Computed values

[r2SCAN meta-GGA] monoclinic WNbGe2Si2 (space group C2/m, #12): electronic density of states near the Fermi level (within about 0.2 eV) = 0.244 states/eV per atom
[SevenNet-l3i5 (machine-learned potential)] orthorhombic CdZn2S3(100) surface (space group Cmc21, #36), slab thickness = 17.8 Å: surface energy = 0.4 J m-2
[PBEsol0] WCu2P2Cl2, V_Cl^{0} defect in a sheet, 28-atom supercell (remark: doubtful): calculated width of the largest electronic gap close to E_F = 1.502 eV
[GGA-PBEsol] SiO2, (100) film, about 8 Å thick, with S for the outermost O: VBM depth below vacuum = 4.2 eV
[HSE06 hybrid DFT] Ba2SnO4 (barium orthostannate), slab cut parallel to the (001) plane, around 13 angstroms thick, outermost barium swapped out for strontium: calculated min. direct gap = 4.235 eV
[rev-vdW-DF2] NbMoSe2Te2 (space group P3m1), V substituting for Mo, 1 in 4: cell parameter a = 3.499 Å, c-axis length = 13.39 Å, avg. dopant–NN distance (6 neighbors) = 2.609 Å, relative change in volume per atom = -0.170 %
[BLYP] trigonal Nb2TaC3 (space group P-3m1, #164), Mo_Nb defect, 1 out of 8 (remark: doubtful: it includes the strain energy of another functional's geometry): energy of substitution = 1.4 eV
[GGA-PBEsol] MgO (magnesium oxide): formation energy from the elements = -2.8 eV per atom; vs observed: formation enthalpy = -601.7 kJ/mol, or -3.118 eV/atom (NaCl type, 298 K)
[GGA-PBEsol] hexagonal Nb2TaN3 (space group P-6m2, #187), W_Nb defect, (0001)-oriented, in-plane biaxial strain of +1.5%, 1 of 8 sites doped: cell parameter a = 2.975 Å, c-axis length = 8.521 Å, avg. dopant–NN distance (6 neighbors) = 2.204 Å, relative change in volume per atom = -0.257 %
[DFT-LDA] hexagonal FeMnSb (space group P-62m, #189) (remark: doubtful: it includes the strain energy of another functional's geometry): formation energy from the elements = 0.4 eV per atom
[PET-OMat-S (machine-learned potential)] monoclinic Al5ScN6 (space group C2/m, #12), P_N defect (site 2 of 2), 1 out of 18: energy of substitution = 5.0 eV
[r2SCAN meta-GGA] tetragonal Os2CsO6 (space group I41/amd, #141), H_O defect, 1 out of 24 (remark: doubtful): energy of substitution = 2.3 eV
[HSE06@PBE] hexagonal gallium(II) sulfide, two-dimensional (2D) nanosheet, 1-layer-thick film: VBM depth below vacuum = 6.8 eV; vs observed: GaS (P63/mmc): ionisation energy = 6.5 eV
[GGA-PBE] PtPdTe4 (space group P21/c), (001) surface, 6.6 Å film: VBM depth below vacuum = 4.3 eV
[GGA-PBE] orthorhombic NbWO4 (space group Cmmm, #65): electronic density of states near the Fermi level (within about 0.2 eV) = 0.500 states/eV per atom
[AM05] wurtzite aluminum phosphide(10-10) surface (space group P63mc, #186), slab thickness = 6.7 Å: calculated min. direct gap = 2.076 eV; vs observed: bulk AlP (F-43m): smallest direct gap = 3.62 eV (experimental value from Madelung's handbook)